{"formula": "CaPb4Se5", "sg": "R-3m", "xc": "r²SCAN+rVV10", "formation energy [eV/atom]": -0.99}
{"formula": "Mg2HgTe3", "sg": "Fdd2", "case": "temperature: 900, bands: hse06, carriers: holes, doping: 19", "xc": "r²SCAN's bands fitted to HSE06's (with spin-orbit coupling)", "band-gap energy of the bands employed, from HSE06 with spin-orbit coupling (SOC) [eV]": 1.71}
{"formula": "A15 Ta3Ge", "sg": "Pm-3n", "case": "(221)-oriented surface", "xc": "r²SCAN", "E_surf [J/m2]": 2.13}
{"formula": "SiP", "sg": "I4/m", "xc": "r²SCAN", "average volume per atom [Å^3/atom]": 21.2, "measured": "SiP (Cmc21): volume = 20.64 Å³/atom (293 K, diffraction)"}
{"formula": "RbBrCl2", "sg": "P6_3/mmc", "xc": "HSE06+D3", "formation energy [eV/atom]": -1.13, "measured": "RbBrCl2 (phase not stated): formation enthalpy = -116.2 kcal/mol, or -1.26 eV/atom (298 K)"}
{"formula": "Mn3Ni2Zn", "sg": "C2/m", "xc": "r²SCAN", "density [g cm⁻³]": 7.70, "formation energy with respect to competing phases [meV/atom]": 59, "cohesive energy per atom [eV/atom]": 3.58, "total density of states (TDOS) at E_F [per eV per atom]": 0.44}
{"formula": "Mg2AlVN4", "sg": "I-4", "xc": "r²SCAN+rVV10", "bulk modulus K [GPa]": 162}
{"formula": "La6Ni6P16S", "sg": "Cm", "xc": "r²SCAN, with independent particles", "k_film(248 nm)": 2.23, "n (film, λ = 248 nm)": 2.45}
{"formula": "bismuth telluride", "sg": "P-3m1", "xc": "r²SCAN+rVV10", "net spin moment [Bohr magnetons per atom]": 0.00}
{"formula": "anti-bixbyite beryllium phosphide", "xc": "HSE", "theoretical band-gap energy [eV]": 1.46}
{"formula": "SrLa7Ni4Se8S8", "sg": "Cm", "xc": "GGA-PBEsol", "formation energy [eV/atom]": -1.59}
{"formula": "ordered AgCd0.75Zn0.25", "sg": "P4/mmm", "xc": "r²SCAN", "formation energy [eV/atom]": -0.06}
{"formula": "BiMgAlS4", "sg": "P4/nnc", "xc": "r²SCAN", "net spin moment [Bohr magnetons per atom]": 0.00}
{"formula": "BeSiO3", "sg": "Aem2", "case": "temperature: 300, grain: 20, mass of: Si, mass: 72.6", "xc": "Boltzmann equation in the hybrid HSE06, with Si's mass set to 72.6", "relative coherence contribution to the lattice thermal conductivity at room temperature (BTE, HSE06, mass of one element modified) [%]": 0.76, "relative contribution of four-phonon processes to the scattering of heat-carrying modes at room temperature, from the HSE06 Boltzmann transport equation with the atomic mass of one element modified [%]": 6.1, "MFP above which phonons carry half of the heat at room temperature (HSE06 Boltzmann transport, mass of one element altered) [nm]": 128.4, "κ_L along a at room temperature (HSE06 BTE, one element's mass changed) [W m-1 K-1]": 28.22, "HSE06 phonon thermal conductivity in the b direction at room temperature from Boltzmann transport theory with one element's mass artificially altered [W m-1 K-1]": 32.53, "κ_lat,c (300 K, BTE, HSE06, mass substitution on one element) [W m-1 K-1]": 42.24}
{"formula": "Sc2RuGe", "sg": "F-43m", "case": "temperature: 300", "xc": "Boltzmann equation in the hybrid HSE06", "HSE06 lattice thermal conductivity κ_lat at room temperature, averaged over x, y and z [W m-1 K-1]": 1.8, "HSE06 Boltzmann-transport lattice thermal conductivity κ_l along the poorest-conducting direction at room temperature [W m-1 K-1]": 1.75, "HSE06 Boltzmann-transport lattice thermal conductivity anisotropy (highest/lowest direction) at room temperature": 1.00, "mode-averaged relative phonon linewidth ⟨Γ/ω⟩ (HSE06 + BTE, 300 K) [%]": 7.63, "off-diagonal share of the lattice thermal conductivity at room temperature in an HSE06 BTE calculation [%]": 23.00}
{"formula": "RbNaMgCl4", "sg": "P2_1/c", "xc": "r²SCAN", "formation energy [eV/atom]": -2.17}
{"formula": "ScAl14N15", "sg": "Cmc2_1", "xc": "r²SCAN", "highest longitudinal piezoelectric stress constant [C/m²]": 1.75, "maximum longitudinal piezoelectric coefficient d_33 [pC/N]": 6.7, "maximum longitudinal piezoelectric voltage coefficient [mV m/N]": 64.4, "maximum shear-mode piezoelectric charge coefficient [pC/N]": 7.9, "hydrostatic charge constant (d_h) [pC/N]": 1.5, "maximum thickness-extensional electromechanical coupling k_t² [%]": 9.0}
{"formula": "V2WRe", "sg": "P42/mmc", "xc": "r²SCAN", "bulk modulus K [GPa]": 276}
{"formula": "Ba2Bi2TiNb2O12", "sg": "Fmm2", "xc": "HSE", "theoretical band-gap energy [eV]": 3.84}
{"formula": "AlVWO6", "sg": "Pbcn", "xc": "r²SCAN+U", "highest magnetic moment on any atom [Bohr magnetons]": 1.49, "magnetic polarization J [T]": 0.00, "energy advantage of parallel spin alignment over the best alternative arrangement [meV per magnetic atom]": -23}
{"formula": "Tl2Sb3AsO12", "sg": "P312", "xc": "r²SCAN+rVV10, from the Fermi surface", "mean plasma energy ħω_p [eV]": 2.53}
{"formula": "Sr2Ni5Ge3", "sg": "R-3m", "xc": "r²SCAN", "average volume per atom [Å^3/atom]": 17.6}
{"formula": "PdAu3H", "sg": "P4/nmm", "xc": "r²SCAN", "theoretical band-gap energy [eV]": 0.00}
{"formula": "Zr4TiSi3", "sg": "I4/mcm", "xc": "r²SCAN", "formation energy [eV/atom]": -0.84}
{"formula": "VWMo", "sg": "P3m1", "xc": "revTPSS", "density [g cm⁻³]": 12.45, "total density of states (TDOS) at E_F [per eV per atom]": 0.50}
{"formula": "Rh3Ir2Al5", "sg": "R-3m", "xc": "r²SCAN", "formation energy [eV/atom]": -1.12}
{"formula": "CaLaNb2O3N3", "sg": "Pmc2_1", "xc": "HSE", "formation energy [eV/atom]": -2.18}
{"formula": "Na7Ca2Pd", "sg": "P4/mmm", "xc": "r²SCAN, for the best-conducting or the mean polarisation", "lowest plasmon energy for the most conductive or the average polarisation [eV]": 4.81}
{"formula": "Sr2TeF2", "sg": "I4/mmm", "xc": "r²SCAN", "formation energy [eV/atom]": -3.35}
{"formula": "ScHfTiN3", "sg": "P3m1", "xc": "r²SCAN", "net spin moment [Bohr magnetons per atom]": 0.00}
{"formula": "Li5Al10Nb3V2N20", "sg": "P21", "xc": "HSE", "theoretical band-gap energy [eV]": 2.88}
{"formula": "RaCu2O4", "sg": "Fmmm", "case": "temperature: 300", "xc": "Boltzmann equation in r²SCAN+U", "average lattice thermal conductivity at room temperature from the Boltzmann transport equation with r2SCAN+U [W m-1 K-1]": 13.26, "smallest eigenvalue of the κ_lat tensor (r2SCAN+U, T = 300 K) [W m-1 K-1]": 3.74, "κ_L,max/κ_L,min (r2SCAN+U, 300 K)": 8.2, "mode-averaged phonon linewidth normalized by frequency at room temperature in r2SCAN with a Hubbard U correction [%]": 1.5, "coherence fraction κ_C/κ_L at room temperature (r2SCAN+U, BTE) [%]": 2.69}